| formula | space group | case | method | remark | result | expt. |
|---|---|---|---|---|---|---|
| cubic Al4SbAs3 | P-43m | P_Sb center, 1/4 substitution | PBE0@PBE | - | computed maximum bandgap in the neighbourhood of the Fermi energy 2.190 eV; computed energy of the lowest unoccupied state relative to the highest occupied state 2.190 eV | - |
| monoclinic tantalum niobium nitride (TaNbN2) | C2 | - | revTPSS | doubtful | harmonic average of the effective mass of holes over crystal directions 0.807 m₀ | - |
| alpha-SnS | Pnma | - | DFT (PBE) | - | computed band gap 0.9 eV | band gap = 1.1 eV |
| InBi | F-43m | (110) surface, 19.4 Å film | DFT (PBE) | - | γ_surf 0.3 J/m² | - |
| monoclinic hafnium titanium niobium silicide (HfTi2NbSi8) | Pm | neutral V_Si center (site 7 of 8), 24-atom supercell, referenced to the pure elements | PET-MAD-S 1.6 (machine-learned potential) | - | ΔEf 1.4 eV | - |
| MgInAlO4 | R3m | - | DFT (PBEsol) | - | bulk modulus 167 GPa | - |
| orthorhombic SiGeO4 | Cmmm | (010)-oriented surface, t_film = 6.2 Å | LAK | doubtful: it includes the strain energy of another functional's geometry | γ_surf 1.0 J/m² | - |
| monoclinic ZrTaSe2Te2 | P2/m | neutral V_Zr center, 24-site supercell | DFT (PBEsol) | - | electronic DOS in a window of about ±0.4 eV centered on the Fermi energy 0.442 states/eV per atom | - |
| rock-salt lead monotelluride | - | (001)-oriented surface, t_film = 9.6 Å | PET-OMat-S (machine-learned potential) | - | γ_surf 0.2 J/m² | - |
| monoclinic manganese arsenide (Mn3As2) | C2/m | (010)-oriented surface, t_film = 3.5 Å | DFT (PBEsol) | - | magnetic moment per atom 1.6 μB per atom | - |
| Ga2O3 | - | (0001) film, about 9 Å thick | HSE06@PBE | - | ionization potential 8.2 eV | - |
| Hf2Te3S3 | - | Se_S center (next to 2 Hf and 2 Te) in a sheet, 16.7% Se-doped | r2SCAN meta-GGA | doubtful | work function φ 4.9 eV | - |
| rhombohedral PtCu4 intermetallic | R-3m | - | MEAM (force field) | - | lowest optical-branch frequency at the BZ center (negative for an imaginary mode) 51.81 cm⁻¹ | - |
| rhombohedral rubidium gold oxide (Rb3AuO2) | R-3c | neutral V_O center, 24-atom supercell, referenced to the pure elements | DFT (PBE) | doubtful | ΔEf 3.2 eV | - |
| monoclinic In4TeSeS2 | Cm | two-dimensional crystal, 2 ML | DFT-LDA | - | computed band gap 1.0 eV | - |
| cubic magnesium iridium silicide (MgIr2Si) | Fm-3m | - | SevenNet-l3i5 (machine-learned potential) | - | ΔHf -0.5 eV per atom | - |
| cubic indium mononitride | - | - | r2SCAN+D4 | - | cell volume per atom 16 Å³ per atom | InN (P63mc): volume = 15.39 Å³/atom (diffraction) |
| trigonal calcium aluminum lead silicide (CaAl2PbSi) | P3m1 | (11-20)-oriented surface, t_film = 6.5 Å | DFT (PBEsol) | - | CBM depth below vacuum 3.9 eV | - |
| Rh2S3 (dirhodium trisulfide) | - | (0001) thin film, film thickness ~8 Å | DFT (PBE) | - | ionization potential 5.1 eV | - |
| Mg2SiGeO6 | R3 | - | DFT (PBE) | - | cell volume per atom 9 Å³ per atom | - |
| β-YPS | C2/m | (110)-oriented surface, t_film = 5.4 Å | PBE0@PBE | - | ionization potential 7.8 eV | - |
| orthorhombic CrOCl (chromium(III) oxide chloride) | Pmmn | two-dimensional crystal, 2 ML | r2SCAN meta-GGA | - | CBM depth below vacuum 4.9 eV | - |
| trigonal BaSb2O6 (barium metaantimonate) | P-31m | neutral V_O center, 27-atom supercell, referenced to the pure elements | DFT (PBEsol) | - | ΔEf 3.7 eV | - |
| orthorhombic IrNiGaBi intermetallic | Pmn2_1 | - | r2SCAN meta-GGA | - | electronic DOS in a window of about ±0.2 eV centered on the Fermi energy 0.486 states/eV per atom | - |